Calculated properties

PtIn2 (Fm-3m), +2.25% uniaxial strain along [110] by r²SCAN+SOC → volume 22.0 Å³/atom; vs measured: unstrained PtIn2 (Fm-3m): volume = 21.37 Å³/atom (diffraction)